Simulation summary

Task: estimate the G0W0@r2SCAN result for diaspore (AlO2H).
Answer: minimum direct band gap Eg (G0W0 on r2SCAN) 9.21 eV and offset of the smallest direct gap above the band gap in G0W0 starting from r2SCAN 0.00 eV

Task: estimate the G0W0@r2SCAN result for orthorhombic Cs2Te2S (#62) (start: r²SCAN).
Answer: minimum direct band gap Eg (G0W0 on r2SCAN) 2.33 eV and offset of the smallest direct gap above the band gap in G0W0 starting from r2SCAN 0.00 eV

Task: estimate the G0W0@r2SCAN result for tetragonal Si3H4 (#122).
Answer: minimum direct band gap Eg (G0W0 on r2SCAN) 5.16 eV and offset of the smallest direct gap above the band gap in G0W0 starting from r2SCAN 0.14 eV

Task: estimate the G0W0@r2SCAN result for CaSnN2 (R-3m) (start: r²SCAN).
Answer: minimum direct band gap Eg (G0W0 on r2SCAN) 2.94 eV and offset of the smallest direct gap above the band gap in G0W0 starting from r2SCAN 0.00 eV
Experimentally, it has a band gap of 2.3 eV (UV-vis diffuse reflectance).

Q: What does G0W0@r2SCAN give for rock-salt MgS (Fm-3m) (start: r²SCAN)?
A: The minimum direct band gap Eg (G0W0 on r2SCAN) is 5.69 eV and the offset of the smallest direct gap above the band gap in G0W0 starting from r2SCAN is 0.92 eV.

Task: estimate the G0W0@r2SCAN result for HgZnSi2As3P (P1) (start: r²SCAN).
Answer: minimum direct band gap Eg (G0W0 on r2SCAN) 1.83 eV and offset of the smallest direct gap above the band gap in G0W0 starting from r2SCAN 0.00 eV

Task: estimate the G0W0@r2SCAN result for SiP (Pm).
Answer: minimum direct band gap Eg (G0W0 on r2SCAN) 2.43 eV and offset of the smallest direct gap above the band gap in G0W0 starting from r2SCAN 0.48 eV
In experiments on SiP (Cmc21), the band gap is 1.71 eV.

Task: estimate the G0W0@r2SCAN result for ZnAs2 (Pna21) (start: r²SCAN).
Answer: minimum direct band gap Eg (G0W0 on r2SCAN) 1.96 eV and offset of the smallest direct gap above the band gap in G0W0 starting from r2SCAN 0.18 eV
Measurements on ZnAs2 (P21/c) find a band gap of 0.9 eV (298 K).